First-principles data

W4Ti (R-3m) by EAM (force field) -> bulk modulus 239 GPa
WV2 (Fd-3m), on the lattice of TaV2 by PET-MAD-S 1.6 (machine-learned potential) -> bulk modulus 173 GPa
B2PSb (R3m) by DFT-PBEsol -> bulk modulus 129 GPa
PdAuSnSb (P3m1) by DFT-r2SCAN -> bulk modulus 100 GPa
AlGaInP3 (P3m1) by PET-OMAD-S (machine-learned potential) -> bulk modulus 74 GPa
cubic Na2S by DFT-PBE -> bulk modulus 28 GPa; vs experimental value: bulk modulus = 49.4 GPa (antifluorite, isothermal, literature value used as model input)
Zn2CdS2Se (I-4m2) by DFT-PBEsol -> bulk modulus 68 GPa
Ba2AlTaO6 (Fm-3m) by MACE-MPA-0 (machine-learned potential) -> bulk modulus 160 GPa
ScB2 (P6/mmm), on the lattice of YB2 by DFT (LDA) -> bulk modulus 95 GPa; vs experimental value: ScB2 (P6/mmm): bulk modulus = 196 GPa (powder, high-pressure X-ray diffraction)
WZrC2 (P-6m2) by DFT-r2SCAN -> bulk modulus 302 GPa
Tl2Bi2TeSe3 (Cm) by DFT-PBEsol -> bulk modulus 39 GPa
CsCl-type RuZr by DFT-PBE -> bulk modulus 183 GPa
Sc2GaN3 (I4/mmm) by PET-OMAD-S (machine-learned potential) -> bulk modulus 204 GPa
Al2PN (P-4m2) by PET-OMAD-S (machine-learned potential) -> bulk modulus 123 GPa
AlAgTi2 (I4/mmm) by DFT-PBEsol -> bulk modulus 122 GPa
cubic FeVSb by PET-OMAD-S (machine-learned potential) -> bulk modulus 159 GPa